At the TPSS level, TaNbO5 in Pmc21 shows a calculated band gap of 2.8 eV.
At the PBE level, CN$_2$NbTi$_2$ in Immm shows a calculated band gap of 0.0 eV.
At the GFN1-xTB (tight binding) level, a sheet of Pt3Se2S4 shows a calculated band gap of 1.4 eV.
According to PBEsol, the (010) surface of CHfTi in Cmmm (11.5 Å thick) has a calculated band gap of 0.0 eV.
According to LDA, the (10-10) surface of MoN$_2$V in P-3m1 (9.6 Å thick) has a calculated band gap of 0.0 eV.
At the HSE06@PBE level, BrClMgNa$_4$Te$_2$ in I4mm shows a calculated band gap of 1.3 eV.
According to WC, the (010) surface of Fe3Pd in Cmmm (8.4 Å film) has a calculated band gap of 0.0 eV.
At the HSE06 level, ordered In$_{0.75}$Ga$_{0.25}$Sb$_{0.25}$P$_{0.75}$ in Amm2 shows a calculated band gap of 1.0 eV.
According to AM05, ordered Ga$_{0.25}$Al$_{0.75}$N in Cm has a calculated band gap of 3.4 eV. In the lab, Ga0.25Al0.75N (alloy, wurtzite, P63mc) shows a band gap of 5.25 eV (film, 300 K, deep-UV photoluminescence).
At the PBEsol level, ordered In$_{0.5}$Ga$_{0.5}$S$_{0.5}$Te$_{0.5}$ in Pmn2$_1$ (remark: doubtful) shows a calculated band gap of 0.6 eV.
According to HSE06@PBE, the (001) surface of Al4GeO8 in C2/m (22.8 Å film) has a calculated band gap of 4.0 eV.
According to PBEsol, the (110) surface of HfS$_4$Sn in Imma (7.7 Å thick) has a calculated band gap of 0.9 eV.
According to PBEsol, As$_2$HgNaSb$_2$Sc$_3$ in Cmm2 has a calculated band gap of 0.2 eV.
At the PBE level, the (110) surface of NbMo in Pm-3m (13.7 Å film) shows a calculated band gap of 0.0 eV.
At the PBEsol level, the (010) surface of CN$_4$Nb$_3$Ti$_2$ in Immm (8.6 Å thick) shows a calculated band gap of 0.0 eV.
At the HSE06@PBE level, a free-standing 2D crystal of PtS$_4$Sn in C2/m (2 ML) shows a calculated band gap of 1.8 eV.